DFT results

Formula & Space group & Case & Method & Remark & Volume per atom [Å3/atom] & experimental value \\
\hline
ScSF & P63/mmc, no. 194 & - & AM05 & - & 14 & - \\
Cr5B3 & I4/mcm, no. 140 & at p = 3 GPa & MACE-MPA-0 (machine-learned potential) & - & 9 & Cr5B3 (I4/mcm) at ambient pressure: volume = 9.18 Å³/atom (diffraction) \\
Ti2FeIr2PdAl2 & P-4m2, no. 115 & - & TM & - & 14 & - \\
Ti4NiRh & P4/mmm, no. 123 & - & GGA-PBEsol & - & 14 & - \\
La4RhLi3 & Pmm2, no. 25 & - & r²SCAN & - & 29 & - \\
TaMoCo & P3m1 & - & MACE-MPA-0 (machine-learned potential) & - & 15 & - \\
InBi & C2/m & - & r²SCAN & - & 30 & InBi (P4/nmm): volume = 29.88 Å³/atom (diffraction) \\
Sr2PtI & P21/m & - & PET-OMat-S (machine-learned potential) & - & 33 & - \\
TiC & P63/mmc, no. 194 & at p = 6 GPa & GFN1-xTB (tight binding) & - & 10 & TiC (Fm-3m) at ambient pressure: volume = 10.13 Å³/atom (diffraction) \\
WNiGa & Cmmm, no. 65 & - & SevenNet-l3i5 (machine-learned potential) & doubtful: it relaxed to a cell whose proportions differ from the given one's by over 8% & 14 & - \\
AlW5 & C2/m, no. 12 & - & HSE & - & 16 & - \\
MoW3SSe7 & P3m1, no. 156 & - & rev-vdW-DF2 & - & 20 & - \\
calomel (HgCl) & - & - & MACE-MPA-0+D3(BJ) (machine-learned potential) & - & 28 & volume = 27.35 Å³/atom (diffraction) \\
C4H5F2NO2 & P21/c & at 3 GPa & r2SCAN+D3(BJ) & - & 8 & C4H5F2NO2 (P21/c) at ambient pressure: volume = 9.49 Å³/atom (293 K, diffraction) \\
InSb & Pmna, no. 53 & - & GGA-PBEsol & - & 27 & InSb (F-43m): volume = 33.85 Å³/atom (diffraction) \\
Ag5Au2 & I4/mmm, no. 139 & - & r²SCAN & - & 17 & - \\
WS2 & P-6m2 & at 1.5 GPa & r2SCAN+rVV10 & - & 19 & WS2 (R3m) at ambient pressure: volume = 17.74 Å³/atom (diffraction) \\
SnHg3S4 & P-43m, no. 215 & - & r²SCAN & - & 28 & - \\
Sn2SiGe2 & Cm, no. 8 & - & r²SCAN & - & 27 & - \\
HfSiSe & P4/nmm, no. 129 & - & r²SCAN & doubtful: it relaxed to a cell whose proportions differ from the given one's by over 8% & 19 & volume = 18.27 Å³/atom (diffraction) \\
InAl2GaSb3As & Pm & - & r²SCAN & - & 29 & - \\
RbMnSe2 & C2/c, no. 15 & - & SevenNet-0 (machine-learned potential) & - & 32 & - \\
TaTi3C2Ge2 & Pmm2 & - & r2SCAN-L & - & 14 & - \\
FeNi4 & I4/m, no. 87 & - & DFT-LDA & - & 10 & - \\
SrBi2S4 & Cmcm, no. 63 & - & GGA-PBEsol & - & 26 & - \\
HgAl4P4Te & R3m & - & MS0 & - & 23 & - \\
MgZn4O5 & Immm, no. 71 & ε_biax = +1% in the (001) plane & rigid-ion Morse (force field) & - & 9 & - \\
TaRu2 & P6422, no. 181 & at p = 4 GPa & PET-MAD-S 1.6 (machine-learned potential) & - & 15 & - \\
Ir6NiRu & Cmmm, no. 65 & ε_biax = +2.4% in the (001) plane & MACE-MPA-0 (machine-learned potential) & - & 15 & - \\
MnCo5Al4 & P4/mmm & at 5 GPa & GGA-PBEsol & - & 11 & - \\
Cr5PtPdNi3 & Amm2, no. 38 & - & GGA-PBEsol & doubtful & 12 & - \\
Y5Se4S & I4/mmm, no. 139 & - & PET-OMAD-S (machine-learned potential) & - & 22 & - \\